DFT results

LiCd (R-3m)
functional: PBEsol
atomic volume: 18.7 A^3/atom

CdZnTe<sub>2</sub> (R3m)
functional: PBE
atomic volume: 32.9 A^3/atom

Ta<sub>4</sub>NbWC<sub>2</sub>N<sub>4</sub> (Imm2)
functional: LDA
atomic volume: 11.1 A^3/atom

Sr2HfRuO6 (I4/m)
functional: PBEsol
atomic volume: 12.7 A^3/atom

NiFe (P-6m2)
functional: PET-OMat-S (machine-learned potential)
atomic volume: 10.4 A^3/atom
expt.: NiFe (P4/mmm): volume = 11.49 Å³/atom (diffraction)

NaLi<sub>3</sub>H<sub>8</sub>O<sub>4</sub>Cl<sub>4</sub> (C2/m)
functional: SevenNet-0 (machine-learned potential)
atomic volume: 12.3 A^3/atom

orthorhombic perovskite potassium niobium oxide
functional: r²SCAN
atomic volume: 13.0 A^3/atom
expt.: volume = 12.94 Å³/atom (diffraction)

LiGaTe2 (R3m)
functional: SevenNet-l3i5 (machine-learned potential)
atomic volume: 31.1 A^3/atom

Ag<sub>2</sub>Ga<sub>2</sub>SeS<sub>3</sub> (C2)
functional: PBEsol
atomic volume: 22.0 A^3/atom

Pt<sub>3</sub>Ge<sub>2</sub> (Cmcm)
functional: PBEsol
atomic volume: 16.0 A^3/atom
expt.: Pt3Ge2 (Pnma): volume = 15.83 Å³/atom (diffraction)

Zr2AuSe4 (Fd-3m)
functional: MACE-MPA-0 (machine-learned potential)
atomic volume: 25.5 A^3/atom

InSbTe<sub>3</sub> (R3m)
functional: PBE+D3(BJ)
atomic volume: 30.8 A^3/atom

InGaSb<sub>2</sub> (Pmn2<sub>1</sub>)
functional: PBEsol
atomic volume: 31.5 A^3/atom

Fe<sub>4</sub>Co (I4/m)
functional: MEAM (force field)
atomic volume: 11.7 A^3/atom

PtPdNi<sub>2</sub>Si<sub>2</sub> (P3m1)
functional: MACE-MPA-0 (machine-learned potential)
atomic volume: 13.6 A^3/atom

TiRuO<sub>3</sub> (R3c)
functional: PBEsol
atomic volume: 10.0 A^3/atom

BiSbSTe2 (Cm)
functional: PBEsol
atomic volume: 30.0 A^3/atom

CdZn3SeS2Te (Pmm2)
functional: PBE
atomic volume: 24.7 A^3/atom

InGaN<sub>2</sub> (R3m)
functional: PBEsol+D3
atomic volume: 13.4 A^3/atom

SnSeS (P1)
functional: PBE+D3(BJ)
atomic volume: 24.0 A^3/atom

YScIn2Al2N6 (Pm)
functional: SevenNet-0+D3(BJ) (machine-learned potential)
atomic volume: 11.4 A^3/atom

AuCuSn2 (Imm2)
functional: PBEsol
atomic volume: 20.4 A^3/atom

wurtzite SiGe
functional: LDA
atomic volume: 20.6 A^3/atom

Cs<sub>2</sub>Au<sub>2</sub>I<sub>3</sub>Br<sub>3</sub> (Fmm2)
functional: PBEsol
atomic volume: 36.2 A^3/atom

BaCaGa<sub>4</sub>P<sub>4</sub> (P-3m1)
functional: PBE
atomic volume: 22.8 A^3/atom

CdZrNi<sub>2</sub>In (Cmmm)
functional: MACE-MPA-0 (machine-learned potential)
remark: doubtful: it relaxed to a cell whose proportions differ from the given one's by over 8%
atomic volume: 17.5 A^3/atom

MgMnRh<sub>4</sub>O<sub>8</sub> (F-43m)
functional: MACE-MPA-0 (machine-learned potential)
atomic volume: 11.7 A^3/atom

ZnCdSn<sub>2</sub>O<sub>6</sub> (Cm)
functional: PBE+D3
atomic volume: 13.5 A^3/atom

CaLaSn (P6<sub>3</sub>/mmc)
functional: PBE
atomic volume: 31.4 A^3/atom

NiCo<sub>2</sub>Si<sub>6</sub> (Immm)
functional: PBEsol
atomic volume: 12.6 A^3/atom

germanium (Ge) (Cmcm)
functional: GFN1-xTB (tight binding)
atomic volume: 24.4 A^3/atom
expt.: Ge (Fd-3m): volume = 22.63 Å³/atom (298 K, diffraction)

Li<sub>2</sub>AgCu<sub>2</sub>Cl<sub>5</sub> (C2/m)
functional: MACE-MPA-0 (machine-learned potential)
atomic volume: 23.8 A^3/atom